ordered In0.5Ga0.5P (No. 156), P3m1 atomic arrangement with 12% mixed pairs; GFN1-xTB (tight binding); volume per atom: 24.2 Å3/atom
indium monosulfide (No. 187); PET-MAD-S 1.6+D3(BJ) (machine-learned potential); lowest Γ-point phonon frequency excluding acoustic modes (imaginary reported as negative): 21.95 cm^-1
zinc aluminum sulfide Zn3Al2S6 (No. 146); LDA (remark: doubtful: it includes the strain energy of another functional's geometry); enthalpy of formation: -1.01 eV atom⁻¹
potassium tetrafluoropalladate(II) (No. 123); HSE06@PBE; theoretical bandgap: 3.28 eV
titanium orthosilicate (No. 216); PBE (remark: doubtful); m_h* (harmonic average over directions): 1.616 m0
wilkmanite (Ni3Se4) (C2/m); PBE; volume per atom: 16.9 Å3/atom; vs lab value: volume 16.79 Å³/atom (diffraction)
Ag3NbSe4 (Ima2); PBE (remark: doubtful: it includes the strain energy of another functional's geometry); enthalpy of formation: -0.22 eV atom⁻¹
PtAgCuIn (Pmmm); SevenNet-0 (machine-learned potential); enthalpy of formation: -0.17 eV atom⁻¹
BaYAgCuO5 (No. 99), ε_biax = +1% in the (001) plane; PBE; volume per atom: 14.1 Å3/atom
cadmium nickel oxide CdNiO2 (No. 227); PW91; largest local spin magnetic moment μ_spin: 1.516 μ_B
B2 YAu (Pm-3m); PBE; compression modulus: 87 GPa
palladium silicide (No. 58); PET-MAD-S 1.6 (machine-learned potential); Voigt–Reuss–Hill shear modulus: 33.32 GPa; Hill Young's modulus E_H: 92.14 GPa; Poisson's ratio (Hill): 0.383; longitudinal wave velocity of the polycrystalline aggregate: 4.420 km s⁻¹; polycrystalline shear wave velocity: 1.925 km s⁻¹; θ_D^el: 263.4 K; vs lab value: Pd2Si (P-62m): Debye temperature 337 K (calorimetric, low-temperature specific heat)
intermetallic PdNi3 (No. 47); PBEsol; cell parameter a: 2.575 Å; b-axis lattice constant: 3.488 Å; cell parameter along the c axis: 5.137 Å; density: 10.17 g/cm^3; mean NN distance: 2.457 Å
ordered Zr0.5Ti0.5NiSi2 (No. 6), ε_biax = +1.5% in the (010) plane; WC; density of states N(E) averaged over approximately E_F ± 0.2 eV: 0.335 states/eV per atom
BiSb5Se3Te6, 2D sheet, +1.5% uniaxial strain along the shortest lattice vector, other dimensions fixed; PBEsol; electron affinity (EA): 4.55 eV
ordered KCaAs0.5Sb0.5 (No. 99); PBE (remark: doubtful); m_h* (harmonic average over directions): 3.195 m0
tungsten trisulphide (No. 221); rev-vdW-DF2 (remark: without LO-TO splitting); highest Γ-point phonon frequency: 376 cm^-1
NbP (I41md), -2% uniaxial strain along [110]; PBEsol (remark: without LO-TO splitting); highest Γ-point phonon frequency: 394 cm^-1; vs lab value: unstrained NbP (non-centrosymmetric body-centred tetragonal (NbAs type), I41md): highest zone-centre phonon 389.2 cm⁻¹ (single crystal, 300 K, polarized micro-Raman)
IrPt3GeSi3 (No. 6); LDA (VWN); density of states N(E) averaged over approximately E_F ± 0.2 eV: 0.247 states/eV per atom
InScAsI (No. 187); rev-vdW-DF2; cell parameter a: 3.998 Å; cell parameter along the c axis: 18.67 Å; density: 4.647 g/cm^3; mean NN distance: 2.763 Å
InB3N4 (No. 187); r2SCAN+rVV10; density of states N(E) averaged over approximately E_F ± 0.2 eV: 0.079 states/eV per atom
Al3As3N8 (No. 6); PBEsol (remark: doubtful); m_h* (harmonic average over directions): 1.648 m0
NiTiO2Br2, 2D sheet; WC; largest local spin magnetic moment μ_spin: 1.442 μ_B
barium titanium tin oxide Ba2TiSnO6 (No. 25), [001] axis strained uniaxially by -0.8%; r2SCAN; strain energy E_s: 0.574 meV per atom; σ (uniaxial, tension positive): -1.442 GPa
Ge2V2Te5 (P-3m1), P-3m1 order with 0% unlike pairs; PBEsol; largest local spin magnetic moment μ_spin: 2.422 μ_B
BiSb3SeTe5 (No. 44), ε_biax = +0.75% in the (001) plane; PET-OMAD-S (machine-learned potential); volume per atom: 30.4 Å3/atom
tellurium-I; PBE+D3(BJ); cell parameter a: 4.320 Å; cell parameter along the c axis: 5.966 Å; density: 6.594 g/cm^3; mean NN distance: 2.914 Å; shortest Te nearest-neighbor distance: 2.914 Å; vs lab value: a = 4.457, c = 5.929 Å (hexagonal (A8), 293 K), density 6.24 g/cm³ (hexagonal-rhombohedral, 293 K)
LaYHf2O7 (Imma); SevenNet-l3i5 (machine-learned potential); volume per atom: 13.8 Å3/atom
cubic cesium lead tribromide, [111] axis strained uniaxially by +1.6%; GW (G₀W₀@LDA); theoretical bandgap: 2.69 eV
intermetallic Fe5Ni (No. 65), [100] axis strained uniaxially by -1%; PBEsol; magnetic moment per atom: 1.93 μB/atom
cubic strontium ferrate(IV); LDA (VWN); magnetic moment per atom: 0.67 μB/atom; vs lab value: saturation moment per atom 0.7 μB (in a saturating field, 4 K, pulsed-field magnetization along [111])
ordered W0.5Mo0.5S2 (No. 187), ε_biax = +1.5% in the (0001) plane; LDA; strain energy E_s: 6.786 meV per atom; mean biaxial stress (tension positive): 4.411 GPa